{"formula": "TiSSe", "case": "two-dimensional structure", "xc": "LDA", "remark": "without LO-TO splitting", "top zone-centre optical mode [cm⁻¹]": 378}
{"formula": "PtCu2Al", "sg": "R3m, rhombohedral", "xc": "EAM (force field)", "remark": "without LO-TO splitting", "top zone-centre optical mode [cm⁻¹]": 304}
{"formula": "zinc-blende GaN", "sg": "F-43m", "experimental value": "highest zone-centre phonon = 552 cm⁻¹", "xc": "PW91", "remark": "without LO-TO splitting", "top zone-centre optical mode [cm⁻¹]": 558}
{"formula": "NbSi3C4", "sg": "P3m1", "xc": "MACE-MPA-0 (machine-learned potential)", "remark": "without LO-TO splitting", "top zone-centre optical mode [cm⁻¹]": 852}
{"formula": "Pb2NbSnO6", "sg": "P4/mmm, tetragonal", "xc": "SevenNet-0 (machine-learned potential)", "remark": "without LO-TO splitting", "top zone-centre optical mode [cm⁻¹]": 624}
{"formula": "MgCdPb2O4", "sg": "Pm, monoclinic", "xc": "MACE-MPA-0 (machine-learned potential)", "remark": "without LO-TO splitting", "top zone-centre optical mode [cm⁻¹]": 534}
{"formula": "fluorite-type CoSi2", "sg": "Fm-3m, cubic", "xc": "PBEsol", "remark": "without LO-TO splitting", "top zone-centre optical mode [cm⁻¹]": 344}
{"formula": "CsCl-type YZn", "case": "+2% biaxial strain in the (111) plane", "xc": "PBE", "remark": "without LO-TO splitting", "top zone-centre optical mode [cm⁻¹]": 157}